Simulation summary

La2OTeS (Ima2) by DFT-HSE06 => calculated energy gap 1.5 eV
ordered InAsS0.5Te2.5 (R3m), on the lattice of Bi2As2STe5 by r2SCAN+rVV10 (remark: without LO-TO splitting) => top zone-centre optical mode 228 1/cm
LaLuCu2O2Se2 (P4mm), -1.6% uniaxial strain along [100] by DFT-PBEsol (remark: without LO-TO splitting) => top zone-centre optical mode 501 1/cm
copper germanide Cu7Ge (Fm-3m), +1.5% shear strain between [110] and [001] by DFT-PBEsol => calculated energy gap 0.0 eV
rubidium gold oxide RbAuO2 (C2/m) by SevenNet-l3i5+D3(BJ) (machine-learned potential) => formation energy from the elements -0.8 eV atom⁻¹
HfCuIn intermetallic (P63mc) by SevenNet-l3i5 (machine-learned potential) (remark: doubtful: it relaxed to a cell whose proportions differ from the given one's by over 8%; without LO-TO splitting) => top zone-centre optical mode 188 1/cm
gold titanium fluoride Au2TiF6 (P-31m), on the lattice of Ag2TiF6 by DFT-PBEsol => frequency of the lowest Γ-point optical mode (negative values denote imaginary frequencies) -57.06 1/cm
tantalum aluminum carbide Ta3AlC2 (P63/mmc) by TM => DOS within ~0.4 eV of E_F 0.184 states/eV per atom
La2Ag2O5 (C2/m) by DFT-r2SCAN (remark: without LO-TO splitting) => top zone-centre optical mode 556 1/cm
akimotoite (magnesium metasilicate) (R-3), +4.5% shear strain between [11-20] and [0001] by rigid-ion Morse (force field) (remark: without LO-TO splitting) => top zone-centre optical mode 924 1/cm [expt.: unstrained MgSiO3 (R-3): highest zone-centre phonon 802 cm⁻¹ (powder, 293 K, Raman spectroscopy)]
Nb5Cu (Cmmm), on the lattice of V5Cu by DFT-r2SCAN => DOS within ~0.2 eV of E_F 0.742 states/eV per atom
HfTa2 intermetallic (P6/mmm) by DFT-r2SCAN => product of resistivity and electron mean free path in the ab plane 7.958 10⁻¹⁶ Ω m², (ρλ)_c 11.36 10⁻¹⁶ Ω m²
GaAl2P2As (P3m1) by DFT-r2SCAN => calculated energy gap 1.7 eV
cobalt zirconium germanide Co2ZrGe2 (I4/mmm), +1.6% biaxial strain in the (110) plane, other dimensions held by DFT-HSE06 => frequency of the lowest Γ-point optical mode (negative values denote imaginary frequencies) 130.2 1/cm
calcium gold boride CaAuB (P-6m2), on the lattice of CaIrB by N12 => calculated energy gap 0.0 eV
ordered Cd0.5Hg0.5Se (R3m) by rVV10 => calculated energy gap 0.0 eV